formula	symmetry	theory	remark	result	experiment
FeCo7Cu2Te2	P3m1	r²SCAN	the magnetic order is undecided	maximum on-site magnetic moment 3.02 Bohr magnetons; μ<sub>0M</sub> 0.00 T; Fermi-level spin polarization magnitude 0.00 %; E(lowest non-FM order) − E(FM) -1 meV per magnetic atom	-
LiCoAl<sub>2</sub>	P4/mmm, No. 123	r²SCAN	-	maximum on-site magnetic moment 0.77 Bohr magnetons; μ<sub>0M</sub> 0.00 T; Fermi-level spin polarization magnitude 0.00 %; E(lowest non-FM order) − E(FM) -5.6 meV per magnetic atom	-
kagome-staircase cobalt(II) orthovanadate	-	r²SCAN+U	-	maximum on-site magnetic moment 2.59 Bohr magnetons; μ<sub>0M</sub> 0.73 T; E(lowest non-FM order) − E(FM) 2 meV per magnetic atom	-
Ag<sub>7</sub>(SeO<sub>4</sub>)<sub>4</sub>	C2, No. 5	r²SCAN	-	maximum on-site magnetic moment 0.17 Bohr magnetons; μ<sub>0M</sub> 0.03 T; Fermi-level spin polarization magnitude 90 %; E(lowest non-FM order) − E(FM) 4 meV per magnetic atom	-
CdZn<sub>36</sub>Mn<sub>2</sub>PtTe<sub>40</sub>	P1, No. 1	r²SCAN	-	maximum on-site magnetic moment 4.36 Bohr magnetons; μ<sub>0M</sub> 0.00 T; E(lowest non-FM order) − E(FM) -3 meV per magnetic atom	-
TiNbN2	P63/mmc	r²SCAN	the magnetic order is undecided	maximum on-site magnetic moment 0.23 Bohr magnetons; μ<sub>0M</sub> 0.00 T; Fermi-level spin polarization magnitude 0.00 %; E(lowest non-FM order) − E(FM) -0.7 meV per magnetic atom	-
YCu<sub>4</sub>O<sub>8</sub>	P-1, No. 2	r²SCAN	the magnetic order is undecided	maximum on-site magnetic moment 0.10 Bohr magnetons; μ<sub>0M</sub> 0.08 T; Fermi-level spin polarization magnitude 97 %	-
W3Co2SiC	Fd-3m	r²SCAN	-	maximum on-site magnetic moment 1.38 Bohr magnetons; μ<sub>0M</sub> 0.43 T; Fermi-level spin polarization magnitude 25 %; E(lowest non-FM order) − E(FM) 11 meV per magnetic atom	-
Cu<sub>5</sub>AuGe<sub>5</sub>BO<sub>18</sub>	P1, No. 1	r²SCANh	-	maximum on-site magnetic moment 0.72 Bohr magnetons; μ<sub>0M</sub> 0.00 T; E(lowest non-FM order) − E(FM) -17 meV per magnetic atom	-
WGa31Sn8Sb16Te8	Cm	r²SCAN+rVV10	the magnetic order is undecided	maximum on-site magnetic moment 1.67 Bohr magnetons; μ<sub>0M</sub> 0.02 T; E(lowest non-FM order) − E(FM) -1 meV per magnetic atom	-
Ta<sub>3</sub>Ru<sub>8</sub>Sn<sub>5</sub>	C2/m, No. 12	r²SCAN	the magnetic order is undecided	maximum on-site magnetic moment 0.34 Bohr magnetons; μ<sub>0M</sub> 0.00 T; Fermi-level spin polarization magnitude 0.00 %; E(lowest non-FM order) − E(FM) -1 meV per magnetic atom	-
FeSb8(BF4)7F36	Pm	r²SCAN+rVV10	the magnetic order is undecided	maximum on-site magnetic moment 3.00 Bohr magnetons; μ<sub>0M</sub> 0.03 T; E(lowest non-FM order) − E(FM) 0.0 meV per magnetic atom	-
LiBa<sub>6</sub>CaLa<sub>6</sub>NiW<sub>6</sub>O<sub>36</sub>	P1, No. 1	r²SCAN+U+rVV10	the magnetic order is undecided	maximum on-site magnetic moment 1.12 Bohr magnetons; μ<sub>0M</sub> 0.02 T; E(lowest non-FM order) − E(FM) 0.0 meV per magnetic atom	-
SrCo<sub>2</sub>GeN	Cmcm, No. 63	r²SCAN	-	maximum on-site magnetic moment 1.28 Bohr magnetons; μ<sub>0M</sub> 0.00 T; Fermi-level spin polarization magnitude 0.00 %; E(lowest non-FM order) − E(FM) -95 meV per magnetic atom	-
Fe<sub>7</sub>Rh<sub>2</sub>Ga	P4/mmm, No. 123	PBEsol	-	maximum on-site magnetic moment 2.79 Bohr magnetons; μ<sub>0M</sub> 1.74 T; Fermi-level spin polarization magnitude 25 %; E(lowest non-FM order) − E(FM) 14 meV per magnetic atom	-
GdBeAlO<sub>4</sub>	Pnma, No. 62	r²SCAN	the magnetic order is undecided	maximum on-site magnetic moment 6.83 Bohr magnetons; μ<sub>0M</sub> 0.00 T; E(lowest non-FM order) − E(FM) 0.0 meV per magnetic atom	-
Ti<sub>3</sub>Sb	Cmme, No. 67	r²SCAN	-	maximum on-site magnetic moment 1.05 Bohr magnetons; μ<sub>0M</sub> 0.00 T; Fermi-level spin polarization magnitude 0.00 %; E(lowest non-FM order) − E(FM) -20.9 meV per magnetic atom	-
NiTiTeO6	P312	HSE06	-	maximum on-site magnetic moment 1.77 Bohr magnetons; μ<sub>0M</sub> 0.00 T; E(lowest non-FM order) − E(FM) -4 meV per magnetic atom	-
Co<sub>3</sub>Ga<sub>2</sub>Sb	P4/nmm, No. 129	r²SCAN	-	maximum on-site magnetic moment 0.87 Bohr magnetons; μ<sub>0M</sub> 0.00 T; Fermi-level spin polarization magnitude 0.00 %; E(lowest non-FM order) − E(FM) -17 meV per magnetic atom	-
CuZr<sub>2</sub>O<sub>5</sub>	P-1, No. 2	r²SCAN+U+rVV10	-	maximum on-site magnetic moment 0.63 Bohr magnetons; μ<sub>0M</sub> 0.00 T; E(lowest non-FM order) − E(FM) -98 meV per magnetic atom	-
LiB<sub>32</sub>N<sub>32</sub>	P-3m1, No. 164	r²SCAN+rVV10	the magnetic order is undecided	maximum on-site magnetic moment 0.08 Bohr magnetons; μ<sub>0M</sub> 0.02 T	-
Ti<sub>9</sub>C<sub>6</sub>Bi<sub>2</sub>	Cm, No. 8	r²SCAN	the magnetic order is undecided	maximum on-site magnetic moment 0.11 Bohr magnetons; μ<sub>0M</sub> 0.05 T; Fermi-level spin polarization magnitude 15 %	-
LiNiAlBr<sub>6</sub>	R3, No. 146	r²SCAN	the magnetic order is undecided	maximum on-site magnetic moment 1.55 Bohr magnetons; μ<sub>0M</sub> 0.10 T; E(lowest non-FM order) − E(FM) 0.0 meV per magnetic atom	-
Pd9B	P-31m	r²SCAN	the magnetic order is undecided	maximum on-site magnetic moment 0.17 Bohr magnetons; μ<sub>0M</sub> 0.06 T; Fermi-level spin polarization magnitude 23 %; E(lowest non-FM order) − E(FM) 1 meV per magnetic atom	-
Co<sub>4</sub>Ni<sub>4</sub>IrCu<sub>3</sub>	P-3m1, No. 164	r²SCAN	the magnetic order is undecided	maximum on-site magnetic moment 1.97 Bohr magnetons; μ<sub>0M</sub> 0.93 T; Fermi-level spin polarization magnitude 61 %; E(lowest non-FM order) − E(FM) 2 meV per magnetic atom	-
copper dioxide	Pbca, No. 61	HSE06	-	maximum on-site magnetic moment 0.71 Bohr magnetons; μ<sub>0M</sub> 0.00 T; E(lowest non-FM order) − E(FM) -26 meV per magnetic atom	-
CoF2	P42/mnm	r²SCAN+U	-	maximum on-site magnetic moment 2.64 Bohr magnetons; μ<sub>0M</sub> 0.00 T; E(lowest non-FM order) − E(FM) -12 meV per magnetic atom	ordered moment 2.57 μB (rutile, powder, for Co, neutron diffraction)
NiSc<sub>5</sub>Nb<sub>6</sub>O<sub>24</sub>	P2/c, No. 13	r²SCAN	-	maximum on-site magnetic moment 1.96 Bohr magnetons; μ<sub>0M</sub> 0.00 T; E(lowest non-FM order) − E(FM) -4 meV per magnetic atom	-
BaLa<sub>3</sub>SbTe<sub>3</sub>	P6<sub>3</sub>mc, No. 186	r²SCAN+rVV10	the magnetic order is undecided	maximum on-site magnetic moment 0.08 Bohr magnetons; μ<sub>0M</sub> 0.01 T; Fermi-level spin polarization magnitude 19 %; E(lowest non-FM order) − E(FM) 3 meV per magnetic atom	-
tetrataenite (FeNi)	-	r²SCAN	-	maximum on-site magnetic moment 2.95 Bohr magnetons; μ<sub>0M</sub> 1.85 T; Fermi-level spin polarization magnitude 55 %; E(lowest non-FM order) − E(FM) 137 meV per magnetic atom	FeNi (alloy, Fm-3m): ordered moment 2.6 μB (for Fe, neutron diffuse scattering); FeNi (Fm-3m): saturation magnetisation 1.6 T (nominal composition, typical value)
YZnC<sub>6</sub>	P6/mmm, No. 191	r²SCAN+D4	the magnetic order is undecided	maximum on-site magnetic moment 0.05 Bohr magnetons; μ<sub>0M</sub> 0.04 T; Fermi-level spin polarization magnitude 2 %	-
La<sub>2</sub>CoHfO<sub>6</sub>	C2/m, No. 12	r²SCAN+U	-	maximum on-site magnetic moment 2.61 Bohr magnetons; μ<sub>0M</sub> 0.00 T; E(lowest non-FM order) − E(FM) -3 meV per magnetic atom	-